Crystal, Symmetry, System, Theory, Result, measured
SnSiO₄, Cmmm, -, DFT (PBE), lattice constant a 6.328 Å; lattice constant b 6.506 Å; lattice constant c 2.979 Å; density 5.708 g/cm³; mean distance to the nearest neighbour 1.854 Å, -
CoNi₂RuSi₄, Pm, P = 6 GPa, DFT (PBEsol), lattice constant a 5.356 Å; lattice constant b 2.947 Å; lattice constant c 5.973 Å; density 6.864 g/cm³; mean distance to the nearest neighbour 2.280 Å, -
pyrite-type SnO₂, Pa-3, P = 4 GPa, DFT (PBE), lattice constant a 5.123 Å; density 7.444 g/cm³; mean distance to the nearest neighbour 2.092 Å; shortest distance from O to its first shell of neighbours 2.092 Å; longest distance from O to its first shell of neighbours 2.092 Å; change in volume -1.937 %, "SnO2 (cassiterite, P42/mnm) at ambient pressure: density = 7 g/cm³ (synthetic)"
Fe2CoNi, P4/mmm, +1% biaxial strain in the (001) plane, DFT-LDA, lattice constant a 2.438 Å; lattice constant c 6.818 Å; density 9.399 g/cm³; mean distance to the nearest neighbour 2.409 Å; shortest distance from Co to its first shell of neighbours 2.399 Å; longest distance from Co to its first shell of neighbours 2.438 Å, -
Zr₄VC₅, R-3m, -, DFT (PBEsol), lattice constant a 3.237 Å; lattice constant c 39.38 Å; density 6.634 g/cm³; mean distance to the nearest neighbour 2.271 Å; shortest distance from V to its first shell of neighbours 2.176 Å; longest distance from V to its first shell of neighbours 2.176 Å, -
Pb₂HfTiO₆, Amm2, -, DFT (PBEsol), lattice constant a 4.018 Å; lattice constant b 7.986 Å; lattice constant c 8.247 Å; density 9.247 g/cm³; mean distance to the nearest neighbour 2.041 Å; shortest distance from Pb to another atom 2.453 Å, -
Ta3Nb5N8, P3m1, +0.5% uniaxial strain along [0001], DFT (r2SCAN), lattice constant a 2.946 Å; lattice constant c 23.17 Å; density 10.68 g/cm³; mean distance to the nearest neighbour 2.230 Å; shortest distance from N to its first shell of neighbours 2.226 Å; longest distance from N to its first shell of neighbours 2.242 Å, -
NbSi₃C₄, P3m1, -, DFT (PBEsol), lattice constant a 3.131 Å; lattice constant c 10.61 Å; density 4.151 g/cm³; mean distance to the nearest neighbour 1.919 Å, -
Sc₃AlN₄, Pm, -3% equibiaxial strain in (010), DFT (PBE), lattice constant a 4.388 Å; lattice constant b 3.714 Å; lattice constant c 6.133 Å; density 3.620 g/cm³; mean distance to the nearest neighbour 2.053 Å; shortest distance from Sc to its first shell of neighbours 2.057 Å, -
PbSrRu₂O₆, Fm-3m, P = 1.5 GPa, DFT (PBEsol), lattice constant a 7.828 Å; density 8.209 g/cm³; mean distance to the nearest neighbour 2.119 Å; shortest distance from Pb to its first shell of neighbours 2.768 Å; longest distance from Pb to its first shell of neighbours 2.768 Å; change in volume -0.756 %, -
Sb2PI, P3m1, at 4.5 GPa, r2SCAN+D3(BJ), lattice constant a 3.865 Å; lattice constant c 24.00 Å; density 6.439 g/cm³; mean distance to the nearest neighbour 2.836 Å; shortest distance from Sb to its first shell of neighbours 2.618 Å; longest distance from Sb to its first shell of neighbours 3.229 Å, -
NbMoN₂, Cm, +2% equibiaxial strain in (001), DFT (PBEsol), lattice constant a 12.69 Å; lattice constant b 2.936 Å; lattice constant c 7.517 Å; density 8.616 g/cm³; mean distance to the nearest neighbour 2.181 Å; shortest distance from Nb to its first shell of neighbours 2.171 Å, -
Pb3HfTi2O9, Cmmm, -, DFT (r2SCAN), lattice constant a 5.661 Å; lattice constant b 16.97 Å; lattice constant c 4.023 Å; density 8.937 g/cm³; mean distance to the nearest neighbour 2.092 Å; shortest distance from O to its first shell of neighbours 1.904 Å, -
Ni4AgAuSn2, P4/mmm, +1.5% biaxial strain in the (001) plane, DFT (PBE), lattice constant a 4.440 Å; lattice constant c 6.058 Å; density 10.80 g/cm³; mean distance to the nearest neighbour 2.685 Å; shortest distance from Ni to its first shell of neighbours 2.683 Å; longest distance from Ni to its first shell of neighbours 2.692 Å, -
PtNiCu6, P4/mmm, +3% biaxial strain in the (001) plane, DFT (PBE), lattice constant a 3.792 Å; lattice constant c 6.927 Å; density 10.59 g/cm³; mean distance to the nearest neighbour 2.542 Å; shortest distance from Cu to its first shell of neighbours 2.515 Å; longest distance from Cu to its first shell of neighbours 2.681 Å, -
Fe3CoNi2, Pmmm, -, DFT (PBE), lattice constant a 2.517 Å; lattice constant b 3.547 Å; lattice constant c 7.614 Å; density 8.399 g/cm³; mean distance to the nearest neighbour 2.516 Å; shortest distance from Co to its first shell of neighbours 2.517 Å, -
ScAlO₃, C2/m, uniaxial strain ε = -2% along [010], DFT (PBE), lattice constant a 11.09 Å; lattice constant b 2.962 Å; lattice constant c 6.641 Å; density 3.781 g/cm³; mean distance to the nearest neighbour 1.920 Å; shortest distance from O to its first shell of neighbours 1.813 Å, "unstrained ScAlO3 (perovskite, Pnma): density = 4.28 g/cm³"
Hf3Ti3PtAl2, Amm2, -, DFT (PBEsol), lattice constant a 3.201 Å; lattice constant b 13.33 Å; lattice constant c 7.681 Å; density 9.407 g/cm³; mean distance to the nearest neighbour 2.725 Å, -
Cd₂SnZnO₄, Pm, -1.2% equibiaxial strain in (001), r2SCAN+D3(BJ), lattice constant a 5.742 Å; lattice constant b 3.379 Å; lattice constant c 6.011 Å; density 6.743 g/cm³; mean distance to the nearest neighbour 2.043 Å; shortest distance from Zn to its first shell of neighbours 1.923 Å, -
MnFe, P4/nmm, +0.75% equibiaxial strain in (001), DFT (PBEsol), lattice constant a 2.786 Å; lattice constant c 5.610 Å; density 8.446 g/cm³; mean distance to the nearest neighbour 2.397 Å; shortest distance from Fe to its first shell of neighbours 2.412 Å; longest distance from Fe to its first shell of neighbours 2.441 Å, -
calcite-type ScBO₃, R-3c, P = 6 GPa, DFT (PBE), lattice constant a 4.764 Å; lattice constant c 15.16 Å; density 3.470 g/cm³; mean distance to the nearest neighbour 1.529 Å; shortest distance from O to its first shell of neighbours 1.382 Å; longest distance from O to its first shell of neighbours 1.382 Å, "ScBO3 (R-3c) at ambient pressure: a = 4.754, c = 15.277 Å (powder, X-ray diffraction at ambient conditions); ScBO3 (calcite type, R-3c) at ambient pressure: density = 3.45 g/cm³"
BaCoPtSn₂, P4/nmm, -, DFT (PBE), lattice constant a 4.690 Å; lattice constant c 10.74 Å, -
ZrHfO₄, P4/mmm, P = 5 GPa, DFT (PBEsol), lattice constant a 3.552 Å; lattice constant c 5.023 Å; density 8.746 g/cm³; mean distance to the nearest neighbour 2.173 Å; shortest distance from Zr to its first shell of neighbours 2.178 Å; longest distance from Zr to its first shell of neighbours 2.178 Å, -
Ir₂AgCuAl₁₂, P3m1, P = 20 GPa, DFT (r2SCAN), lattice constant a 4.164 Å; lattice constant c 14.76 Å; density 6.592 g/cm³; mean distance to the nearest neighbour 2.421 Å; shortest distance from Ir to its first shell of neighbours 2.395 Å; longest distance from Ir to its first shell of neighbours 2.800 Å, -